Simulation summary

* cubic barium zirconium sulfide (BaZrS3) (#221): QSGW calculated VBM–CBM gap 1.70 eV; vs expt.: BaZrS3 (distorted perovskite, Pnma): band gap = 1.81 eV (ceramic, 300 K, photoluminescence)
* tetragonal CuAu2O4 (#83): r2SCAN calculated VBM–CBM gap 0.77 eV
* rhombohedral CaMnO2 (#166): HSE06 calculated VBM–CBM gap 3.91 eV
* tetragonal Zr8B3 (#139): r2SCAN calculated VBM–CBM gap 0.00 eV
* rhombohedral Lu7U2N10 (#166): r2SCAN calculated VBM–CBM gap 0.00 eV
* rhombohedral Ba3Sc4O9 (#166): HSE06 calculated VBM–CBM gap 4.95 eV
* monoclinic FeNb2Se4 (#8): r2SCAN calculated VBM–CBM gap 0.00 eV
* TlTbF6 (Amm2): HSE06 (remark: 4f levels left out) calculated VBM–CBM gap 4.31 eV
* tetragonal La4Cu2O4S3 (#139): HSE06 calculated VBM–CBM gap 3.06 eV
* InI3 (R-3): HSE06 calculated VBM–CBM gap 2.48 eV; vs expt.: band gap = 2.01 eV (powder, diffuse reflectance)
* tetragonal CsTl4I5 (#123): HSE06 calculated VBM–CBM gap 2.55 eV
* Fe2O(AsO4) (C2/c): HSE06 calculated VBM–CBM gap 1.25 eV